Calculated properties

With r2SCAN meta-GGA, we obtain for PbTh₂O₂ (space group I4/mmm, no. 139) a bulk modulus of 109 GPa. With r2SCAN meta-GGA, we obtain for Y₃CuSnS₇(10-10) surface (space group P6₃, no. 173) a γ_surf of 0.58 J m⁻². With r²SCANh, we obtain for Nb₈SiO₂₂ (space group C2, no. 5) a calculated VBM–CBM gap of 3.63 eV. Calculations on FeB-type zirconium monogermanide(211) surface with r2SCAN meta-GGA yield a γ_surf of 1.49 J m⁻². With r2SCAN meta-GGA, we obtain for the (10-11) surface of Ca9In3O2 (space group P-3m1) a γ_surf of 0.71 J m⁻². Calculations on PbSnGeTe₃ (space group Cm, no. 8) with r²SCAN+rVV10 yield an E_f of -0.25 eV per atom. With r²SCAN+rVV10, we obtain for Mg4Ru3OsB16 (space group Pm) a volumetric mass density of 5.66 g/cm³, an energy relative to competing phases of 46 meV atom⁻¹, an energy of cohesion of 5.90 eV per atom and a DOS at EF of 0.28 per eV per atom. Calculations on scheelite-type strontium molybdate with r2SCAN meta-GGA yield a κph,a (300 K, r2SCAN BTE) of 3.89 W/(m K), a κL along b at 300 K (r2SCAN, phonon BTE) of 3.89 W/(m K), a lattice contribution to the c-axis thermal conductivity at 300 K from Boltzmann transport theory at the r2SCAN level of 3.32 W/(m K), a phonon mean free path at 50% cumulative lattice thermal conductivity at 300 K (BTE, r2SCAN) of 16.5 nm, a r2SCAN-BTE orientationally averaged lattice thermal conductivity at 300 K in the isotopically pure limit of 3.76 W/(m K) and a 4-phonon to total scattering rate ratio for heat-carrying modes (phonon BTE, r2SCAN, 300 K) of 7.8 %. As measured, it has a thermal conductivity of 4.2 W/(m K) (in the basal plane, 300 K) and a thermal conductivity of 4.2 W/(m K) (tetragonal, single crystal, along c, 300 K).